DFT results

Compound & Symmetry & Case & experimental value & Functional & Remark & Result \\
\hline
Fe7InN2 & P4/mmm & - & - & PBEsol & - & formation energy from the elements -0.11 eV/atom \\
Ga4SiC4 & P63mc & +0.75% biaxial strain in the (0001) plane & - & PBEsol & doubtful: two programs disagree under PBEsol & strain energy E_s 1.788 meV atom⁻¹ \\
BeCu2ZrS4 & Ama2 & - & - & mBEEF & doubtful: it includes the strain energy of another functional's geometry & energy relative to the ordered I-42m structure -14.36 meV atom⁻¹ \\
SbOBr & P4/nmm & - & - & HSE06+BSE & - & reflectivity at 589 nm 23.24 %; refractive index at a wavelength of 589 nm 2.862 \\
cubic Au2 Li1 Mn1 & Fm-3m & two-up, two-down spin sequence & - & BEEF-vdW & - & calculated energy gap 0.00 eV \\
triclinic C10H10AuN2Te8 & P-1 & - & - & rVV10 & - & softest optical mode frequency at q = 0 (negative if unstable) 14.62 1/cm \\
trigonal C4 Hf1 Si2 Zr1 & P3m1 & +1.5% equibiaxial strain in (0001) & - & HSE06 & - & calculated minimum vertical band gap 1.641 eV; median optical transition energy E_med 5.024 eV \\
Y3Pd3Zn2Cd & Amm2 & - & - & r2SCAN & - & a-axis lattice constant 3.884 Å; unit-cell parameter b 12.67 Å; unit cell dimension c 7.402 Å; ρ 7.558 g/cm3; average nearest-neighbor distance 2.758 Å \\
monoclinic Hg1 Mg1 Se3 Te1 Zn2 & Cm & - & - & r2SCAN & - & conduction-band effective mass 0.13 m₀ \\
monoclinic Mg1 Sn2 Te4 Zn1 & P2/m & - & - & BEEF-vdW & - & formation energy from the elements -0.36 eV/atom \\
orthorhombic Pd1 Pt1 V1 & Fmm2 & - & - & r2SCAN & - & electronic density of states near the Fermi level (within about 0.4 eV) 0.726 states/eV per atom; energy relative to the ordered Pmmm structure -6.022 meV atom⁻¹ \\
monoclinic ordered Zr0.5Ti0.5O2 & C2/m & - & - & r2SCAN & - & V/N 13.0 Å^3/atom \\
cubic La1 P1 & Pm-3m & - & La1 P1 (Fm-3m): volume 27.34 Å³/atom (diffraction) & SCAN & - & V/N 24.2 Å^3/atom \\
trigonal B4 In2 P3 Sb3 & P3m1 & - & - & PET-OMAD-S (machine-learned potential) & - & V/N 18.3 Å^3/atom \\
rhombohedral I6 In1 K2 Sb1 & R3 & - & - & r2SCAN & - & formation energy from the elements -1.07 eV/atom \\
cubic Ca6 F1 N1 Si2 & Fm-3m & - & - & PBEsol & - & V/N 21.1 Å^3/atom \\